First-principles data

According to MACE-MPA-0 (machine-learned potential), tetragonal Sc₂PCl₃ in P4/mmm, tetragonal (remark: without LO-TO splitting) has a highest zone-center phonon of 251 cm⁻¹. According to SevenNet-l3i5+D3(BJ) (machine-learned potential), rhombohedral Al₂PAs in R3m, rhombohedral (+1.5% axial strain in the [112̄0] direction) (remark: without LO-TO splitting) has a highest zone-center phonon of 419 cm⁻¹. At the Stillinger-Weber (force field) level, HgZnSTe in P3m1 (at 6 GPa) (remark: without LO-TO splitting) shows a highest zone-center phonon of 443 cm⁻¹. According to MACE-MPA-0 (machine-learned potential), hexagonal Zr₃Fe₄Sb₂ (zirconium iron antimonide) in P6̄2m, hexagonal (remark: without LO-TO splitting) has a highest zone-center phonon of 203 cm⁻¹. At the DFT (PBEsol) level, B2 InY (remark: without LO-TO splitting) shows a highest zone-center phonon of 134 cm⁻¹. According to DFT (LDA), 1T-titanium(IV) selenide ((0001) biaxial strain, ε = -1.2%) (remark: without LO-TO splitting) has a highest zone-center phonon of 322 cm⁻¹. According to DFT (PBE), tetragonal HfZrN₂ (hafnium zirconium nitride) in P4/mmm, tetragonal (remark: without LO-TO splitting) has a highest zone-center phonon of 493 cm⁻¹. At the PET-OMAD-S (machine-learned potential) level, tetragonal Nb₂SiC in P4/mmm, tetragonal (remark: without LO-TO splitting) shows a highest zone-center phonon of 499 cm⁻¹. According to DFT (PBEsol), orthorhombic Na₂CdGeO₄ in Pmm2, orthorhombic (remark: without LO-TO splitting) has a highest zone-center phonon of 596 cm⁻¹. According to PET-OMat-S (machine-learned potential), CuAu-ordered InGaSb₂ (+0.8% axial strain in the [100] direction) (remark: without LO-TO splitting) has a highest zone-center phonon of 190 cm⁻¹. At the MACE-MPA-0 (machine-learned potential) level, Sc2Y2AlN5 in R3m (remark: without LO-TO splitting) shows a highest zone-center phonon of 632 cm⁻¹. At the DFT (PBEsol) level, monoclinic CdZn₃S₃Se in Pm, monoclinic ((001) biaxial strain, ε = +1.5%) (remark: without LO-TO splitting) shows a highest zone-center phonon of 323 cm⁻¹. At the DFT (PBE) level, tetragonal Ta-Co-Ni-Al compound TaCoNiAl in P4mm, tetragonal (remark: without LO-TO splitting) shows a highest zone-center phonon of 325 cm⁻¹. According to PET-OMAD-S (machine-learned potential), AlInN2 in P4/mmm (remark: without LO-TO splitting) has a highest zone-center phonon of 655 cm⁻¹. According to PBE+D3(BJ), trigonal HfTiS₄ (hafnium titanium sulfide) in P3̄m1, trigonal (remark: without LO-TO splitting) has a highest zone-center phonon of 358 cm⁻¹. According to DFT (r2SCAN), trigonal Cd₃Se₂Te in P3m1, trigonal ((0001) biaxial strain, ε = +2%) (remark: without LO-TO splitting) has a highest zone-center phonon of 185 cm⁻¹. According to DFT (PBE), monoclinic ScAlN₂ (scandium aluminum nitride) in C2/m, monoclinic (remark: without LO-TO splitting) has a highest zone-center phonon of 690 cm⁻¹. According to DFT (PBE), RbKCd2F6 in Fm-3m (remark: without LO-TO splitting) has a highest zone-center phonon of 474 cm⁻¹. According to Tersoff (force field), rhombohedral GeSi₃ in R3m, rhombohedral (remark: without LO-TO splitting) has a highest zone-center phonon of 518 cm⁻¹. When Si0.75Ge0.25 (diamond-type random alloy, Fd-3m) is measured, the highest zone-centre phonon is 502 cm⁻¹ (film, 300 K, Raman scattering). At the SevenNet-0 (machine-learned potential) level, orthorhombic W₂MoO₉ (tungsten molybdenum oxide) in Cmmm, orthorhombic (remark: without LO-TO splitting) shows a highest zone-center phonon of 935 cm⁻¹. At the DFT (LDA) level, tetragonal CoO (cobaltous oxide) in P4₂/mmc, tetragonal (remark: without LO-TO splitting) shows a highest zone-center phonon of 642 cm⁻¹. Measurements on CoO (rocksalt, paramagnetic, Fm-3m) find a highest zone-centre phonon of 335.7 cm⁻¹ (single crystal, 295 K, infrared reflectivity). According to DFT (PBE), 2H-gallium monophosphide (remark: without LO-TO splitting) has a highest zone-center phonon of 354 cm⁻¹. As measured, GaP (zinc blende, F-43m) has a highest zone-centre phonon of 367 cm⁻¹ (Raman spectroscopy). According to EAM (force field), dhcp aluminium ((0001) biaxial strain, ε = +1%) (remark: without LO-TO splitting) has a highest zone-center phonon of 312 cm⁻¹. According to SevenNet-l3i5 (machine-learned potential), hexagonal tripotassium antimonide ((0001) biaxial strain, ε = +2%) (remark: without LO-TO splitting) has a highest zone-center phonon of 116 cm⁻¹.